{"formula": "Cs4HgP2", "sg": "R-3m", "xc": "GAM", "elastic constant C13 [GPa]": 6.18, "elastic constant C33 [GPa]": 27.17, "elastic constant C44 [GPa]": 4.10, "VRH Poisson's ratio": 0.315, "polycrystalline P-wave velocity [km s⁻¹]": 2.194, "shear sound speed (polycrystalline) [km s⁻¹]": 1.141}
{"formula": "Cd3ZnSeTe3", "sg": "R3m", "xc": "DD-r2SCANH", "calculated E_gap [eV]": 1.6}
{"formula": "W2RuCu", "sg": "Cmmm", "case": "on the lattice of W2RuPt", "xc": "DFT (PBEsol)", "density of states N(E) averaged over approximately E_F ± 0.2 eV [states/eV per atom]": 0.620, "orientationally averaged unscreened plasma frequency [eV]": 5.686, "orientation-averaged ρλ product [10⁻¹⁶ Ω m²]": 9.323}
{"formula": "B5N3As2", "sg": "Imm2", "xc": "mBEEF", "reflectivity at 589 nm [%]": 22.07, "k at 589 nm": 0.030, "real part of the complex refractive index at 193 nm": 3.442, "k at 193 nm": 1.516}
{"formula": "Sn2Ge3SiN8", "sg": "R3m", "case": "+1.5% uniaxial deformation along [0001]", "xc": "DFT (r2SCAN)", "unit cell dimension a [Å]": 5.930, "c-axis lattice parameter [Å]": 14.96, "density ρ [g cm⁻³]": 6.511, "mean nearest-neighbour distance [Å]": 1.940, "shortest bond length from Sn to its first coordination sphere [Å]": 2.015, "longest Sn bond length in the first coordination shell [Å]": 2.147}
{"formula": "Sr2IrH5", "sg": "I4mm", "xc": "hybrid DFT (HSE06)", "remark": "without LO-TO splitting", "highest phonon wavenumber at q = 0 (without LO–TO splitting) [cm^-1]": 2000}
{"formula": "Mg3Rh2Ir", "sg": "Cmmm", "xc": "r2SCAN+rVV10", "calculated E_gap [eV]": 0.0}
{"formula": "InGaO3", "sg": "R3c", "xc": "PBE0", "calculated E_gap [eV]": 4.1, "experiment": "InGaO3 (β-Ga2O3 type, C2/m): band gap 3.3 eV (approximate)"}
{"formula": "infinite-layer CaCuO2", "case": "+0.75% uniaxial deformation along [110]", "xc": "DFT (r2SCAN)", "remark": "without LO-TO splitting", "highest phonon wavenumber at q = 0 (without LO–TO splitting) [cm^-1]": 592, "experiment": "CaCuO2 (infinite-layer, P4/mmm): highest zone-centre phonon 573 cm⁻¹ (film, 300 K, infrared reflectivity)"}
{"formula": "RbCdYBr6", "sg": "P312", "xc": "DFT (r2SCAN)", "mean atomic volume [Å³/atom]": 38}
{"formula": "HgZnTe2", "sg": "I-42d", "xc": "hybrid DFT (HSE06)", "unit cell dimension a [Å]": 6.358, "c-axis lattice parameter [Å]": 12.65, "density ρ [g cm⁻³]": 6.770, "mean nearest-neighbour distance [Å]": 2.709, "shortest bond length from Te to its first coordination sphere [Å]": 2.667, "longest Te bond length in the first coordination shell [Å]": 2.834}
{"formula": "BaSrB2O5", "sg": "P1", "xc": "SG4", "mean electronic dielectric constant ε_∞": 2.961, "zero-frequency electronic refractive index (directional average)": 1.721}
{"formula": "Ta8Pd", "sg": "I4/mmm", "xc": "PET-MAD-S 1.6 (machine-learned potential)", "elastic constant C44 [GPa]": 72.49, "VRH Poisson's ratio": 0.337, "polycrystalline P-wave velocity [km s⁻¹]": 3.804, "shear sound speed (polycrystalline) [km s⁻¹]": 1.887, "Debye characteristic temperature from elastic data [K]": 242.4}
{"formula": "AlB3P4", "sg": "Cm", "xc": "DFT (PBEsol)", "mean atomic volume [Å³/atom]": 14}
{"formula": "L21 YPd2Sn", "case": "at p = 2.5 GPa", "xc": "PBEsol+SOC", "density of states N(E) averaged over approximately E_F ± 0.2 eV [states/eV per atom]": 0.516, "mean magnitude of the group velocity on the Fermi surface [10⁵ m/s]": 5.062}
{"formula": "CaAgRhH6", "sg": "F-43m", "xc": "DFT (LDA)", "mean atomic volume [Å³/atom]": 9}
{"formula": "Ba4SnSiS8", "sg": "Pm", "xc": "hybrid DFT (HSE06)", "remark": "doubtful: it includes the strain energy of another functional's geometry", "energy relative to the composition-weighted average of Ba2SiS4 and Ba2SnS4 in their P21/m forms [meV/atom]": 8.572}
{"formula": "Mo6RuCo", "sg": "Pm-3", "xc": "DFT (r2SCAN)", "ΔE_f [eV per atom]": 0.1}
{"formula": "Rb2KTlI4", "sg": "P2/m", "xc": "PET-MAD-S 1.6 (machine-learned potential)", "G_H [GPa]": 6.12, "Hill Young's modulus E_H [GPa]": 15.60, "VRH Poisson's ratio": 0.276, "polycrystalline P-wave velocity [km s⁻¹]": 2.209, "shear sound speed (polycrystalline) [km s⁻¹]": 1.229, "Debye characteristic temperature from elastic data [K]": 112.7}
{"formula": "Au2HgSiS4", "sg": "I-42m", "xc": "PET-OMat-S (machine-learned potential)", "ΔE_f [eV per atom]": -0.2}
{"formula": "W2Al", "sg": "I4/mmm", "xc": "hybrid DFT (HSE06)", "mean atomic volume [Å³/atom]": 15}
{"formula": "Mg2SiO4", "sg": "P-3m1", "case": "+2.4% uniaxial deformation along [11-20]", "xc": "DFT (PBEsol)", "lowest optical phonon frequency at Γ (imaginary shown as negative) [cm^-1]": 146.5, "mean electronic dielectric constant ε_∞": 2.892, "zero-frequency electronic refractive index (directional average)": 1.700, "experiment": "unstrained Mg2SiO4 (forsterite, Pnma): refractive index 1.63 (at 589 nm, single listed value)"}
{"formula": "BaMg3O4", "sg": "Pm-3m", "xc": "vdW-DF2", "Debye characteristic temperature from elastic data [K]": 546.5}
{"formula": "CdZnTe2", "sg": "R3m", "xc": "MACE-MPA-0 (machine-learned potential)", "mean atomic volume [Å³/atom]": 33}
{"formula": "BaNi2SbAs", "sg": "I4mm", "xc": "PET-OMat-S (machine-learned potential)", "lowest optical phonon frequency at Γ (imaginary shown as negative) [cm^-1]": -52.89}
{"formula": "LuSeCl", "sg": "F-43m", "xc": "AM05", "median of the optical transition energies [eV]": 5.666}
{"formula": "A15 V3Ir", "case": "uniaxial strain ∥ [001]: +3%, transverse dimensions constant", "xc": "hybrid DFT (HSE06)", "lowest optical phonon frequency at Γ (imaginary shown as negative) [cm^-1]": 139.9}
{"formula": "Co2Zn2Ge", "sg": "P-3m1", "case": "-0.8% uniaxial strain along [11-20]", "xc": "DFT (PBEsol)", "density of states N(E) averaged over approximately E_F ± 0.2 eV [states/eV per atom]": 0.616, "energy difference ΔE with respect to the unstrained lattice [meV/atom]": 0.468, "uniaxial normal stress (compression negative) [GPa]": -1.368}
{"formula": "Hf2OS", "sg": "P63/mmc", "xc": "DFT (LDA)", "density of states N(E) averaged over approximately E_F ± 0.2 eV [states/eV per atom]": 0.347}
{"formula": "WVGe2Si2", "sg": "Cm", "xc": "DFT (r2SCAN)", "ΔE_f [eV per atom]": -0.2}
{"formula": "GaSeI", "sg": "C2/m", "xc": "rVV10", "mean atomic volume [Å³/atom]": 32}
{"formula": "MgSiP2", "sg": "Pna21", "xc": "hybrid DFT (HSE06)", "calculated E_gap [eV]": 2.6, "experiment": "MgSiP2 (chalcopyrite, I-42d): band gap 2.34 eV (UV-vis-NIR transmittance)"}